First-principles data

| formula | symmetry | system | lab value | method | remark | result |
|---|---|---|---|---|---|---|
| Zr3AlN | Cmcm | - | - | HSE | - | average volume per atom 17.3 Å^3/atom |
| LaSb | P4/mmm, tetragonal | - | LaSb (Fm-3m): volume 34.17 Å³/atom (diffraction) | OFR2 | - | average volume per atom 30.1 Å^3/atom |
| NbMo₂O₈ | C2/m, monoclinic | - | - | LDA | - | density of electronic states g(E) within roughly 0.4 eV on either side of the Fermi level 0.228 states/eV per atom |
| Hf3Ti2Se9Te | P3m1 | at 1.5 GPa | - | rev-vdW-DF2 | - | cell length a 3.648 Å; cell parameter along the c axis 30.16 Å; crystal density 7.022 g/cm3; mean NN distance 2.629 Å; shortest Ti–X distance (X in the first shell) 2.533 Å; largest Ti–ligand distance in the first coordination shell 2.788 Å |
| GaSbO₄ | C2/m, monoclinic | - | - | r²SCAN | - | ⟨d⟩ from the Sb site to its 4 NNs 1.950 Å |
| CClAs | I4mm, tetragonal | pressurized to 1.5 GPa | - | PBEsol+D3(BJ) | - | elastic constant C44 -5.46 GPa |
| UMn₂Ge₂ | I4/mmm, tetragonal | +1.2% isotropic strain within the (001) plane | - | r²SCAN | doubtful | elastic strain energy 2.394 meV/atom; mean in-plane normal stress in the tension-positive convention 1.801 GPa |
| BaTeCl | C2/m, monoclinic | - | - | LDA | - | average volume per atom 31.7 Å^3/atom |
| PdNi₂ | P3̄m1, trigonal | - | - | BEEF-vdW | - | average volume per atom 12.9 Å^3/atom |
| Ti₄InAs₃ | P6₃/mmc, hexagonal | +3% (112̄0) biaxial strain, out-of-plane dimension fixed | - | r²SCAN | - | mean NN distance 2.622 Å; shortest In–X distance (X in the first shell) 3.060 Å; largest In–ligand distance in the first coordination shell 3.084 Å |
| VNiSi | P6₃/mmc, hexagonal | - | - | SevenNet-l3i5 (machine-learned potential) | - | average volume per atom 12.0 Å^3/atom |
| Pt8Cu | I4/mmm | - | - | LDA | - | density of electronic states g(E) within roughly 0.2 eV on either side of the Fermi level 1.326 states/eV per atom |
| ordered Zn₄Al₀.₅Ga₀.₅ | C2/m, monoclinic | -1.5% isotropic strain within the (001) plane | - | HISS | doubtful | elastic strain energy 3.068 meV/atom |
| HfTiAsSb | P3m1 | P3m1 order with 38% unlike pairs | - | r2SCAN-L | doubtful: it includes the strain energy of another functional's geometry | energy relative to the ordered P63mc structure -96.52 meV/atom |
| Mg3CdF8 | Cmmm | +3% biaxial strain in the (100) plane | - | GGA-PBEsol | - | elastic strain energy 12.02 meV/atom; mean in-plane normal stress in the tension-positive convention 5.604 GPa |
| IrCo3 | C2/m | - | - | r²SCAN | - | average volume per atom 12.0 Å^3/atom |
| CaPtGa₆ | P4/mmm, tetragonal | -0.5% isotropic strain within the (001) plane | - | PET-OMAD-S (machine-learned potential) | - | elastic strain energy 0.155 meV/atom; mean in-plane normal stress in the tension-positive convention -0.267 GPa |
| ordered Hg₀.₂₅Mg₀.₇₅S₀.₈₇₅Se₀.₁₂₅ | P3m1, trigonal | - | - | GGA-PBEsol | - | average volume per atom 23.7 Å^3/atom |
| Sr₃Bi₂ | R3̄, rhombohedral | - | - | LAK | doubtful: it includes the strain energy of another functional's geometry | E_f -0.92 eV per atom |
| SrPdCu₄ | P6̄m2, hexagonal | -1.5% isotropic strain within the (0001) plane | - | GGA-PBEsol | - | elastic strain energy 5.002 meV/atom; mean in-plane normal stress in the tension-positive convention -2.731 GPa |
| Y₃ZrRh₄ | P4/mmm, tetragonal | +1% isotropic strain within the (001) plane | - | r²SCAN | doubtful | elastic strain energy 2.814 meV/atom |
| Ta₄Pd₄AgAu₃ | C2, monoclinic | - | - | r²SCAN | doubtful: it includes the strain energy of another functional's geometry | E_f -0.25 eV per atom |
| TaTiCo₃Cu | R3m, rhombohedral | - | - | optB88-vdW | - | density of electronic states g(E) within roughly 0.2 eV on either side of the Fermi level 1.244 states/eV per atom |
| C16H6Cl2N4 | P21/c | at 4 GPa | - | LDA | - | hole eff. mass (directional harmonic avg.) 1.461 m0 |